BaNi3Cu2 (space group P6/mmm) by HSE06 => calculated band gap 0.0 eV
NaLaTe2 (space group R-3m) by PET-OMat-S+D3(BJ) (machine-learned potential) => volume 33 Å³/atom
BiTeF (space group P63mc), -2% biaxial strain in the (0001) plane by r²SCAN+D3(BJ)-ATM => calculated band gap 1.7 eV
Cs2NaP (space group P63/mmc) by LDA (remark: doubtful: it relaxed to a cell whose proportions differ from the given one's by over 8%) => calculated band gap 0.6 eV
Co4Ti3Fe (space group Im-3m) by r²SCAN => density 7.037 g/cm³, mean distance to the nearest neighbour 2.555 Å, lattice constant a 5.900 Å, mean distance from the Ti site to its 8 nearest neighbours 2.555 Å
γ-gallium(II) selenide (space group R3m), uniaxial [11-20] strain of +0.8% by HSE06+D3 (remark: without LO-TO splitting) => highest zone-center phonon frequency 311 cm-1; vs observed: unstrained GaSe (γ, R3m): highest zone-centre phonon = 307.4 cm⁻¹ (single crystal, 298 K, A1 mode, Raman scattering)
YCuP2 (space group I-4m2) by r²SCAN => volume 18 Å³/atom; vs observed: YCuP2 (Cmme): volume = 17.13 Å³/atom (diffraction)
Mg2ZnCdSe4 (space group Cm) by PBEsol => longitudinal speed of sound in a polycrystal 4.135 km/s, transverse speed of sound in a polycrystal 1.985 km/s, elastic Debye temperature 225.4 K
RbLi2As (space group Fm-3m) by LDA => calculated smallest direct gap 1.328 eV
Y2AuO2 (space group I4/mmm) by PBEsol => bulk modulus 94 GPa
Ca4Zn2SbAsBi2 (space group Cm) by PBEsol => bulk modulus 42 GPa
Cd4HgS5 (space group R3m), at 8 GPa by LDA => calculated smallest direct gap 0.530 eV
InGa5Sb6 (space group R3), ε_biax = +1% in the (0001) plane by HSE06 => calculated band gap 0.4 eV
Lu3O4Br (space group P4/mmm) by TASK => calculated band gap 3.1 eV
SrAl2PtPb (space group I4mm) by MACE-MPA-0 (machine-learned potential) => shear modulus (Hill average) 16.97 GPa, Young's modulus (Hill average) 45.94 GPa, elastic constant C11 78.87 GPa, elastic constant C12 24.71 GPa, elastic constant C13 50.38 GPa, elastic constant C33 65.97 GPa
LiCdInSe3 (space group Cm), +1.2% biaxial strain in the (001) plane by r²SCAN (remark: without LO-TO splitting) => highest zone-center phonon frequency 363 cm-1